Simulation summary

When HfCrN (space group #129) is calculated with PBEsol, the ΔE<sub>f</sub> is -1.20 eV atom⁻¹.

We ran optPBE-vdW on C13H9BrN2O2S (space group P21/c) (remark: doubtful: it includes the strain energy of another functional's geometry) and found that its ΔE<sub>f</sub> is -0.12 eV atom⁻¹.

When Sr<sub>2</sub>Fe<sub>3</sub>O<sub>3</sub>S<sub>2</sub> (space group #55) is calculated with GAM (remark: doubtful: it includes the strain energy of another functional's geometry), the ΔE<sub>f</sub> is -1.13 eV atom⁻¹.

We ran PET-OMAD-S (machine-learned potential) on BaSeBr (space group #71) and found that its ΔE<sub>f</sub> is -1.86 eV atom⁻¹.

When Tl<sub>6</sub>WO<sub>12</sub> (space group #148) is calculated with PBEsol, the ΔE<sub>f</sub> is -1.07 eV atom⁻¹.

When RbPbGeO3F (space group P-6m2) is calculated with HSE06, the ΔE<sub>f</sub> is -1.59 eV atom⁻¹.

We ran MACE-MPA-0+D3(BJ) (machine-learned potential) on Ba<sub>2</sub>Ag<sub>2</sub>Te<sub>2</sub>Se (space group #12) and found that its ΔE<sub>f</sub> is -1.06 eV atom⁻¹.

We ran HSE06 on In<sub>5</sub>SbAlP<sub>7</sub> (space group #160) (remark: doubtful: it includes the strain energy of another functional's geometry) and found that its ΔE<sub>f</sub> is -0.21 eV atom⁻¹.

When HfTiS<sub>3</sub>Se (space group #8) is calculated with rev-vdW-DF2, the ΔE<sub>f</sub> is -1.50 eV atom⁻¹.

When NbO2 (I41/a) is measured, the formation enthalpy is -796 kJ/mol (298 K, thermochemical tables). When NbO<sub>2</sub> (space group #61) is calculated with PBEsol, the ΔE<sub>f</sub> is -2.60 eV atom⁻¹.

When Sr2CuPBi (space group P21/m) is calculated with LDA, the ΔE<sub>f</sub> is -0.74 eV atom⁻¹.

We ran HSE06+D3(BJ) on HfGeSn<sub>2</sub>Se<sub>8</sub> (space group #2) (remark: doubtful: it includes the strain energy of another functional's geometry) and found that its ΔE<sub>f</sub> is -0.57 eV atom⁻¹.

When TaW<sub>3</sub>S<sub>5</sub>Te<sub>3</sub> (space group #156) is calculated with r²SCAN+D3(BJ), the ΔE<sub>f</sub> is -0.66 eV atom⁻¹.

When Au<sub>2</sub>GeO<sub>3</sub> (space group #11) is calculated with rev-vdW-DF2, the ΔE<sub>f</sub> is -0.76 eV atom⁻¹.

We ran LDA on Mg<sub>3</sub>PtGa<sub>3</sub>Ge<sub>2</sub> (space group #189) (remark: doubtful: it includes the strain energy of another functional's geometry) and found that its ΔE<sub>f</sub> is -0.39 eV atom⁻¹.

We ran r²SCAN+rVV10 on Pb4MgSe2Te3 (space group I4mm) and found that its ΔE<sub>f</sub> is -0.63 eV atom⁻¹.

We ran mBEEF on Ba<sub>3</sub>SrCu<sub>2</sub>O<sub>6</sub> (space group #5) (remark: doubtful: it includes the strain energy of another functional's geometry) and found that its ΔE<sub>f</sub> is -2.22 eV atom⁻¹.

When C<sub>16</sub>H<sub>12</sub>O<sub>2</sub> (space group #4) is calculated with r²SCAN+D3(BJ), the ΔE<sub>f</sub> is -0.13 eV atom⁻¹.

We ran GAM on Sn<sub>2</sub>HgSeTe<sub>2</sub> (space group #139) and found that its ΔE<sub>f</sub> is -0.10 eV atom⁻¹.

When Ca<sub>4</sub>Ir<sub>4</sub>Ga<sub>2</sub>SiGe (space group #107) is calculated with PBEsol, the ΔE<sub>f</sub> is -0.68 eV atom⁻¹.

When Lu3TiO (space group Pm-3m) is calculated with HSE06 (remark: doubtful: it includes the strain energy of another functional's geometry), the ΔE<sub>f</sub> is -1.05 eV atom⁻¹.

When KSmO<sub>2</sub> (space group #166) is calculated with MACE-MPA-0 (machine-learned potential), the ΔE<sub>f</sub> is -2.80 eV atom⁻¹.

We ran PBEsol on CsAgCdSe<sub>2</sub> (space group #119) and found that its ΔE<sub>f</sub> is -0.68 eV atom⁻¹.

When Tl<sub>2</sub>Se<sub>5</sub> (space group #12) is calculated with r²SCAN+rVV10 (remark: doubtful: it includes the strain energy of another functional's geometry), the ΔE<sub>f</sub> is -0.19 eV atom⁻¹.

When TaSn<sub>2</sub>S<sub>2</sub>Se<sub>4</sub> (space group #12) is calculated with rev-vdW-DF2, the ΔE<sub>f</sub> is -0.52 eV atom⁻¹.

When PrCuO3 (space group R-3c) is calculated with PBEsol, the ΔE<sub>f</sub> is -2.11 eV atom⁻¹.

When Ge3Si2C (space group P3m1) is calculated with AM05 (remark: doubtful: it includes the strain energy of another functional's geometry), the ΔE<sub>f</sub> is 0.42 eV atom⁻¹.

We ran RPA@PBEsol on V<sub>4</sub>C<sub>2</sub>AsSe (space group #187) (remark: doubtful: it includes the strain energy of another functional's geometry) and found that its ΔE<sub>f</sub> is -0.61 eV atom⁻¹.

We ran MACE-MPA-0 (machine-learned potential) on Ge<sub>8</sub>S<sub>5</sub>SeTe<sub>2</sub> (space group #10) and found that its ΔE<sub>f</sub> is -0.15 eV atom⁻¹.

When BaCaRuGaO6 (space group F-43m) is calculated with SevenNet-l3i5 (machine-learned potential) (remark: not the ground state), the ΔE<sub>f</sub> is -1.91 eV atom⁻¹.

We ran r2SCAN on Ni<sub>7</sub>PdAl<sub>4</sub> (space group #6) and found that its ΔE<sub>f</sub> is -0.51 eV atom⁻¹.

When Zr<sub>4</sub>PtGa (space group #97) is calculated with PET-OMAD-S (machine-learned potential), the ΔE<sub>f</sub> is -0.60 eV atom⁻¹.